formula, symmetry, system, theory, remark, result, expt.
zinc indium telluride ZnIn5Te8, C2, "F_i^0 defect, 28-atom cell, from the pure elements", BEEF-vdW, doubtful: it includes the strain energy of another functional's geometry, defect formation energy -3.70 eV, -
ordered HfSb0.5As0.25P0.25, P-3m1, -, PBEsol, -, bulk modulus 127 GPa, -
KSnFI2, P21/m, -, r²SCAN+rVV10, doubtful, mean electron mass 0.79 m_e, -
hafnium zirconium tantalum nitride Hf3Zr3TaN8, R-3m, "v_Hf^0 defect, 30-atom cell", PBEsol, -, density of states within about 0.4 eV of the Fermi level 0.213 states/eV per atom, -
magnesium cadmium sulfide Mg5CdS6, C2/m, -, WC, -, theoretical band gap 1.95 eV, -
YCu2Zn3 intermetallic, P6/mmm, -, mBEEF, -, density of states within about 0.4 eV of the Fermi level 0.437 states/eV per atom, -
YZnGa3 intermetallic, I4mm, "(100) slab, 12.5 Å film", HSE06, doubtful: it includes the strain energy of another functional's geometry, surface energy 0.73 J/m2, -
ordered Mg0.2Cd0.4Hg0.4S, I-4m2, "(100) slab, 8.3 Å film", HSE06, -, theoretical band gap 2.26 eV, -
AgAu5In2 intermetallic, C2, -, r2SCAN, -, mean distance from Ag to its 12 nearest neighbours 2.962 Å; mean distance from Au to its 12 nearest neighbours 2.966 Å, -
TaWS3Te, P1, "W_S^0 defect (site 5 of 6), 24-atom cell", LDA, -, density of states within about 0.4 eV of the Fermi level 0.338 states/eV per atom, -
titanium tin oxide Ti6Sn2O, P-3m1, "(0001) slab, 18.9 Å film", r2SCAN, -, mean distance to the nearest neighbour 2.273 Å; distance between the film's outermost nuclei 17.23 Å; shortest distance between two atoms 2.071 Å, -
HfPd6Ag intermetallic, P4/mmm, -, HSE06, -, density of states within about 0.4 eV of the Fermi level 0.519 states/eV per atom, -
Hf3N2, R-3c, "(10-11) surface, 6.8 Å film", r2SCAN, -, work function 3.06 eV, -
K2MgGeS4, I-42m, "(100) slab, 11.4 Å film", LDA, -, ionization energy 6.24 eV, -
magnesium gallium tin nitride MgGa2SnN4, Pm, "O_i^0 defect, 32-atom cell, from the pure elements", HSE06, -, defect formation energy 0.69 eV, -
CdGa2O4, P-42m, -, HSE06, -, theoretical widest gap near the Fermi level 3.135 eV; theoretical gap between filled and empty levels 3.135 eV, "CdGa2O4 (Fd-3m): band gap = 3.5 eV (powder, diffuse reflectance)"
Y2CoMnO6, P21/c, "(010) surface, 11.1 Å film", AM05, -, density of states within about 0.2 eV of the Fermi level 0.601 states/eV per atom; spin polarisation near the Fermi level -86.13 %; largest spin moment on one atom 2.781 μB, -
ordered Sn0.125Ge0.875, C2/m, "v_Ge^0 defect (site 5 of 5), 32-atom cell", HISS, doubtful: a label or description may not fit the structure that was computed, density of states within about 0.4 eV of the Fermi level 0.130 states/eV per atom, -
YZn2Ga2 intermetallic, I4/mmm, -, r2SCAN, -, lattice constant a 4.074 Å; lattice constant c 10.79 Å; density 6.660 g/cm³; mean distance to the nearest neighbour 2.585 Å; shortest distance between two atoms 2.366 Å, -
ordered LaPd2Ge1.5Si0.5, P-4m2, -, HSE06, -, density of states within about 0.4 eV of the Fermi level 0.423 states/eV per atom, -
magnesium niobium sulfide MgNb2S4, Pnnm, -, HISS, -, theoretical smallest direct gap 1.509 eV, -
potassium cadmium oxide K2CdO2, Pbcn, "(010) slab, 9.2 Å film", HSE06, -, mean distance to the nearest neighbour 2.327 Å; distance between the film's outermost nuclei 7.068 Å; shortest distance between two atoms 2.133 Å, -
PtAg3, Pm-3m, "Co substituting for Pt, 1 in 8", r2SCAN, -, lattice constant a 4.048 Å; mean distance from the doped site to its 12 nearest neighbours 2.844 Å; change in volume per atom -0.277 %, -
MgZrNi2, -, "(110) film, about 9 Å thick, with Al for the outermost Mg", PBEsol, -, density of states within about 0.2 eV of the Fermi level 0.699 states/eV per atom, -